[optB88-vdW] trigonal PtSeTe (space group P3m1), -3.6% biaxial strain in the (10-10) plane, other dimensions held: mean density of states in a window of roughly ±0.2 eV centred on EF = 0.362 states/eV per atom, ΔE vs. the undeformed cell = 29.25 meV per atom, avg. in-plane stress (+ = tension) = -5.992 GPa
[rev-vdW-DF2] trigonal TiNb₂MoN₄ (space group P3̄m1), -1.5% biaxial strain in the (0001) plane: mean density of states in a window of roughly ±0.2 eV centred on EF = 0.365 states/eV per atom
[DFT (PBEsol)] cubic Eu₂HgCd (space group Fm3̄m) (remark: doubtful): mean density of states in a window of roughly ±0.2 eV centred on EF = 1.103 states/eV per atom, near-EF spin polarization = 50.80 %
[DFT (PBEsol)] rhombohedral yttrium nickelate (YNiO₃) (space group R3̄c), on the lattice of LaNiO3: mean density of states in a window of roughly ±0.2 eV centred on EF = 0.343 states/eV per atom, near-EF spin polarization = -26.12 %, largest atomic spin magnetic moment = 0.488 μB [lab value: unstrained YNiO3 (phase not stated): ordered moment 0.7 μB (for Ni, Ni4+ site, contracted octahedra, neutron diffraction)]
[DFT-LDA] WTiSSe3 (space group P3m1): mean density of states in a window of roughly ±0.2 eV centred on EF = 0.264 states/eV per atom
[MS2] rhombohedral ZnSnBi₂ (space group R3m), +4.5% shear strain between [11-20] and [0001]: mean density of states in a window of roughly ±0.2 eV centred on EF = 0.158 states/eV per atom, avg. Fermi velocity vF = 5.947 10⁵ m/s
[DFT (PBEsol)] CoAg3 (space group Cmmm): mean density of states in a window of roughly ±0.2 eV centred on EF = 0.795 states/eV per atom, avg. Fermi velocity vF = 4.059 10⁵ m/s, near-EF spin polarization = -62.80 %, largest atomic spin magnetic moment = 1.771 μB
[PBE+D3] monoclinic CuIn₄AuSn₄ (space group C2) (remark: doubtful: the k-mesh, or the interpolation on it, may be too coarse): mean density of states in a window of roughly ±0.2 eV centred on EF = 0.372 states/eV per atom
[DFT (PBEsol)] hexagonal NbMnSi (space group P6̄2m), -1.5% biaxial strain in the (0001) plane: mean density of states in a window of roughly ±0.2 eV centred on EF = 0.697 states/eV per atom, near-EF spin polarization = 21.86 %, largest atomic spin magnetic moment = 0.773 μB, ΔE vs. the undeformed cell = 4.817 meV per atom, avg. in-plane stress (+ = tension) = -3.822 GPa
[DFT-LDA] orthorhombic MgAg₂ (space group Immm), -2.25% uniaxial strain along [001], other dimensions held: mean density of states in a window of roughly ±0.2 eV centred on EF = 0.285 states/eV per atom, avg. Fermi velocity vF = 12.57 10⁵ m/s, ΔE vs. the undeformed cell = 4.508 meV per atom, uniaxial stress σ (positive in tension) = -3.998 GPa
[DFT (PBEsol)] tetragonal copper aluminum dioxide (CuAlO₂) (space group I4̄2d), +1.6% biaxial strain in the (001) plane (remark: doubtful): mean density of states in a window of roughly ±0.2 eV centred on EF = 0.103 states/eV per atom
[DFT (PBEsol)] nickel (Ni): mean density of states in a window of roughly ±0.2 eV centred on EF = 1.644 states/eV per atom, avg. Fermi velocity vF = 2.882 10⁵ m/s, near-EF spin polarization = -79.76 %, VRH shear modulus G = 107.2 GPa, isotropic Young's modulus in the Voigt–Reuss–Hill (VRH) scheme = 277.8 GPa, elastic modulus C11 = 314.4 GPa [lab value: shear modulus 78 GPa (approximate), Young's modulus 205 GPa (fcc, 288 K), C11 261.2 GPa (0 K)]
[optB88-vdW] trigonal TaSn₂S₃Se₃ (space group P3m1), at 1.5 GPa: mean density of states in a window of roughly ±0.2 eV centred on EF = 0.275 states/eV per atom
[PBE+D3(BJ)] orthorhombic elemental sulfur (S) (space group Pbam), +2% uniaxial strain along [001], other dimensions held: mean density of states in a window of roughly ±0.2 eV centred on EF = 0.514 states/eV per atom, avg. Fermi velocity vF = 6.991 10⁵ m/s, uniaxial stress σ (positive in tension) = 4.529 GPa
[DFT (r2SCAN)] dhcp Pd (space group P63/mmc): mean density of states in a window of roughly ±0.2 eV centred on EF = 2.145 states/eV per atom, avg. Fermi velocity vF = 2.372 10⁵ m/s, energy per atom referenced to the I4/mmm structure = -19.02 meV per atom
[optB86b-vdW] hexagonal Pt₂Ge (space group P6₃/mmc), at 4.5 GPa: mean density of states in a window of roughly ±0.2 eV centred on EF = 0.582 states/eV per atom
[DFT-LDA] orthorhombic PtNiGeSi (space group Pmn2₁): mean density of states in a window of roughly ±0.2 eV centred on EF = 0.261 states/eV per atom
[DFT-LDA] fluorite-type PtSn2 (space group Fm-3m): mean density of states in a window of roughly ±0.2 eV centred on EF = 0.341 states/eV per atom, VRH shear modulus G = 27.96 GPa, isotropic Young's modulus in the Voigt–Reuss–Hill (VRH) scheme = 77.55 GPa, elastic modulus C11 = 159.8 GPa, elastic modulus C12 = 91.41 GPa, elastic modulus C44 = 24.42 GPa
[PBE+D3(BJ)] TaMoAs2Cl2 (space group Cm), -2.4% uniaxial strain along [001]: mean density of states in a window of roughly ±0.2 eV centred on EF = 0.492 states/eV per atom, ΔE vs. the undeformed cell = 6.202 meV per atom, uniaxial stress σ (positive in tension) = -4.193 GPa
[rev-vdW-DF2] trigonal ZrTaTe₄ (space group P3̄m1), +1.5% uniaxial strain along [11-20]: mean density of states in a window of roughly ±0.2 eV centred on EF = 0.574 states/eV per atom
[DFT (PBE)] HfTaNb2N4 (space group Pmm2), -1.5% biaxial strain in the (001) plane, other dimensions held: mean density of states in a window of roughly ±0.2 eV centred on EF = 0.317 states/eV per atom
[PBEsol+SOC] B2 ScCu (space group Pm3̄m): mean density of states in a window of roughly ±0.2 eV centred on EF = 0.666 states/eV per atom, avg. Fermi velocity vF = 4.952 10⁵ m/s
[DFT (PBEsol)] rhombohedral Ti₄CN₃ (space group R3̄m): mean density of states in a window of roughly ±0.2 eV centred on EF = 0.354 states/eV per atom
[DFT-LDA] trigonal NaAu₂Ni₂P₄ (space group P3̄m1) (remark: doubtful): mean density of states in a window of roughly ±0.2 eV centred on EF = 0.492 states/eV per atom